Calculations on Zr₂Pd₃CuIn₂ (R3m) with r2SCAN yield a G of 33 GPa and an elastic modulus of 93 GPa.
Calculations on BaSrTiGeO₆ (R3m) with r2SCAN yield a ρ of 6.16 g/cm3, an E_hull (compound itself excluded from the hull) of 55 meV/atom and a crystal binding energy relative to isolated atoms of 5.86 eV atom⁻¹.
Calculations on BaAg₄TeSe₂ (P4/mmm) with HSE06 yield a computed E_gap of 0.50 eV.
With r2SCANh, we obtain for CsNaMoO₄ (Pna2₁) a computed E_gap of 5.99 eV.
With HSE06, we obtain for Mg2BN2H (C2/m) a computed minimum vertical gap between the valence and conduction bands of 4.35 eV.
Calculations on Li₄GeO₄ (P-1) with r2SCAN yield an E_f of -2.05 eV atom⁻¹.
Calculations on T2-MgAl₂C₂ (P-3m1) with r2SCAN yield a ρ of 2.98 g/cm3, an E_hull (compound itself excluded from the hull) of -35 meV/atom and a crystal binding energy relative to isolated atoms of 5.01 eV atom⁻¹.
With r2SCAN+U, we obtain for K2Ag4Cr3O12 (Cmcm) a mean atomic volume of 14.8 Å³ per atom.
Calculations on NaMn2O3(OH) (P21/m) with r2SCAN+U+rVV10 yield a net magnetization of 0.00 μB/atom.
With r2SCAN+rVV10, we obtain for CuFeI₄ (I-42m) an E_f of -0.29 eV atom⁻¹.
With r2SCAN, we obtain for PtSn₂O₆ (Pnnm) a mean atomic volume of 13.2 Å³ per atom.
Calculations on Co₃Fe₃O₆(BO₃)₂ (P2₁/m) with r2SCAN yield a net magnetization of 0.00 μB/atom.
Calculations on NaCu₂InI₆ (C2/m) with HSE06 yield a computed E_gap of 0.36 eV.
Calculations on TlCd(NO2)3 (R3) with r2SCAN yield an E_f of -0.49 eV atom⁻¹.
With a study of an altermagnet's splitting in HSE06 (with r2SCAN's k-mesh correction), we obtain for ScCrO3 (Pnma) (remark: from a coarse k-mesh) a HSE06-calculated average altermagnetic (AM) splitting of opposite-spin bands of 0.032 eV.
Calculations on PdTh₂O₅ (C2/m) with r2SCAN yield a ρ of 9.45 g/cm3, an E_hull (compound itself excluded from the hull) of 111 meV/atom and a crystal binding energy relative to isolated atoms of 6.93 eV atom⁻¹.
With HSE06, we obtain for Y₂ZrO₄S (R-3m) a computed E_gap of 4.64 eV.
With r2SCAN+rVV10, we obtain for CaPb2Sb2 (R-3m) a ρ of 7.08 g/cm3, a crystal binding energy relative to isolated atoms of 3.30 eV atom⁻¹ and a DOS(E_F) of 0.04 per eV per atom.
With r2SCAN+rVV10, we obtain for GeC₄F₃ (P2) a net magnetization of 0.00 μB/atom.
Calculations on Na₂NiO₂ (Immm) (no spin) with r2SCAN+rVV10 yield an E_f of -1.40 eV atom⁻¹.
Calculations on Y₁₂Ni₂Zn₅ (Immm) with r2SCAN yield a largest atom-resolved magnetic moment of 0.21 μ_B, a saturation magnetisation μ_0M_s of 0.00 T, an abs((N_↑ − N_↓)/(N_↑ + N_↓)) at E_F of 0.0 % and an energy of the lowest non-ferromagnetic order relative to the ferromagnetic state of -5 meV per magnetic atom.
Calculations on SrRu₂Ge₂ (I4/mmm) with r2SCAN yield a mean atomic volume of 19.3 Å³ per atom.
Calculations on C14 Laves phase LuOs₂ with r2SCAN yield a compression modulus of 239 GPa.
Calculations on K₂TiS₃ (C2/c) with r2SCAN yield a ρ of 2.31 g/cm3 and a crystal binding energy relative to isolated atoms of 4.14 eV atom⁻¹.
Calculations on Ba₂TmBiO₆ (R-3) with PBE yield an E_f of -2.44 eV atom⁻¹.
With r2SCAN, we obtain for SnBr₂ (Pmn2₁) a computed minimum vertical gap between the valence and conduction bands of 2.06 eV. Measurements on SnBr2 (Pnma) find a band gap of 3.4 eV (powder, 300 K, diffuse reflectance).
With r2SCAN+rVV10, we obtain for Ca3BiI3 (Pm-3m) a net magnetization of 0.00 μB/atom.
Calculations on YNb4Fe8 (P6/mmm) with r2SCAN yield a mean atomic volume of 14.8 Å³ per atom.
With r2SCAN, we obtain for TaRuPt (I4mm) a G of 68 GPa and an elastic modulus of 186 GPa.
Calculations on hollandite TiO2 (I4/m) with PBE yield a ρ of 3.36 g/cm3, an E_hull (compound itself excluded from the hull) of 60 meV/atom and a crystal binding energy relative to isolated atoms of 6.84 eV atom⁻¹. Measurements on it find a density of 3.46 g/cm³ (hollandite TiO2(H)). Measurements on TiO2 (phase not stated) find a cohesive energy of 6.47 eV per atom.
Calculations on BaFeNiAs₂ (I-4m2) (no spin) with r2SCAN yield a mean atomic volume of 19.6 Å³ per atom.
With HSE06, we obtain for BaLu₂O₄ (Cmcm) a computed minimum vertical gap between the valence and conduction bands of 4.44 eV.